C15 CaAl$_{2}$ (space group #227), P = 0.5 GPa
functional: PBEsol+D3
DOS within ~0.2 eV of E$_{F}$: 0.447 states/eV per atom

Co$_{2}$Pd (space group #164), biaxially strained by -1.5% in the (0001) plane
functional: MEAM (force field)
V/N: 12.2 Å³/atom

LiAuO (space group Fddd), -2.25% uniaxial strain along [100]
functional: MACE-MPA-0 (machine-learned potential)
V/N: 13.2 Å³/atom

δ-tungsten mononitride
functional: DFT-PBE
V/N: 10.3 Å³/atom
experiment: volume 10.23 Å³/atom (diffraction)

ordered In$_{0.5}$Ga$_{0.5}$Sb (space group #8)
functional: DFT-PBEsol
density ρ: 5.650 g/cm³
mean nearest-neighbor separation: 2.689 Å
lattice parameter a: 7.707 Å
b-axis lattice constant: 13.36 Å
c lattice constant: 7.330 Å
angle between the a and c axes of the conventional cell: 90.00 deg

Ti$_{3}$IrSi$_{4}$ (space group #6)
functional: DFT-PBEsol
DOS within ~0.2 eV of E$_{F}$: 0.559 states/eV per atom

Al$_{2}$NP (space group #123)
functional: DFT-r2SCAN
DOS within ~0.2 eV of E$_{F}$: 0.086 states/eV per atom

Pr$_{2}$Co$_{3}$Ge$_{5}$ (space group #72)
functional: DFT-PBE
lattice parameter a: 9.839 Å
b-axis lattice constant: 11.89 Å
c lattice constant: 5.931 Å
experiment: a = 9.82, b = 11.919, c = 5.859 Å (single crystal, 295 K, single-crystal X-ray diffraction, on the paper's own axes)

rocksalt rubidium bromide (space group #225), uniaxial strain ∥ [001]: -1%
functional: DFT (LDA)
electron band mass: 0.35 mₑ

Sr2GaNbO6 (space group P4/mmm)
functional: SevenNet-l3i5 (machine-learned potential)
V/N: 13.0 Å³/atom

barium iron niobate (space group #123), FM state
functional: DFT-PBEsol
enthalpy of formation: -2.60 eV per atom

SbVS4 (space group P63/mmc), no spin
functional: DFT (LDA)
remark: doubtful: it includes the strain energy of another functional's geometry
energy relative to the solution obtained from ferromagnetic initial spins: 22.02 meV per V atom